## L10 iron platinum
DFT-PBEsol results
cell volume per atom: 13.4 A^3/atom
expt.: volume = 13.80 Å³/atom (diffraction)

## GeSi2 [C2/m]
DFT-PBE results
cell volume per atom: 21.5 A^3/atom

## rammelsbergite (NiAs2) [Pnnm]
MACE-MPA-0 (machine-learned potential) results
cell volume per atom: 16.6 A^3/atom
expt.: volume = 16.29 Å³/atom (diffraction)

## intermetallic BaSn [Cmcm]
DFT-PBE results
cell volume per atom: 40.3 A^3/atom
expt.: volume = 38.53 Å³/atom (diffraction)

## Mg2BeB2O6 [Pnn2]
DFT-PBEsol results
cell volume per atom: 8.4 A^3/atom

## La2OS2 [Pnma]
DFT-PBEsol results
cell volume per atom: 22.2 A^3/atom

## titanium tantalum palladium silicide Ti2TaPd3Si3 [Amm2]
DFT-PBEsol results
cell volume per atom: 14.6 A^3/atom

## titanium niobium germanide TiNbGe2 [Cmmm]
DFT-PBEsol results
cell volume per atom: 16.0 A^3/atom

## TiSi [Cmmm]
DFT-PBEsol results
cell volume per atom: 14.1 A^3/atom

## Sn2STe [Cm]
DFT-PBEsol results
cell volume per atom: 27.1 A^3/atom

## AgCuAl [Imm2]
PET-MAD-S 1.6 (machine-learned potential) results
remark: doubtful
cell volume per atom: 14.3 A^3/atom

## lithium thiogallate (LiGaS2) [C2]
MACE-MPA-0+D3(BJ) (machine-learned potential) results
cell volume per atom: 19.0 A^3/atom
expt.: LiGaS2 (Pna21): volume = 19.90 Å³/atom (diffraction)

## zinc tin antimonide (ZnSnSb2) [R3m]
DFT-PBEsol results
cell volume per atom: 30.9 A^3/atom

## LiAlO2 [P41212]
DFT-PBEsol results
cell volume per atom: 10.5 A^3/atom
expt.: volume = 10.43 Å³/atom (345 K, diffraction)

## Hg2ZnTe2S [Cm]
PET-MAD-S 1.6 (machine-learned potential) results
cell volume per atom: 29.6 A^3/atom

## CdHg3STe3 [Pmm2]
DFT-PBE results
cell volume per atom: 34.1 A^3/atom

## indium gallium aluminum antimonide In2GaAl2Sb5 [Cm]
PET-OMat-S (machine-learned potential) results
cell volume per atom: 32.5 A^3/atom

## sodium lithium oxide NaLiO4 [P2/m]
MACE-MPA-0 (machine-learned potential) results
cell volume per atom: 11.7 A^3/atom

## niobium tetratelluride (NbTe4) [P4/mcc]
DFT-r2SCAN results
cell volume per atom: 30.0 A^3/atom
expt.: volume = 27.67 Å³/atom (diffraction)

## sodium lithium hydride NaLiH2 [P4/mmm]
PW91 results
cell volume per atom: 11.5 A^3/atom

## hafnium titanate (HfTiO4) [P-42_1m]
MACE-MPA-0 (machine-learned potential) results
cell volume per atom: 11.7 A^3/atom

## cobalt molybdenum germanide CoMoGe2 [P2_1]
DFT-PBEsol results
cell volume per atom: 13.8 A^3/atom

## β-gallium oxide [C2/m]
DFT-PBE results
cell volume per atom: 11.0 A^3/atom
expt.: volume = 10.44 Å³/atom (273 K, diffraction)

## potassium rubidium fluoride KRb5F6 [C2/m]
PET-MAD-S 1.6+D3(BJ) (machine-learned potential) results
cell volume per atom: 21.3 A^3/atom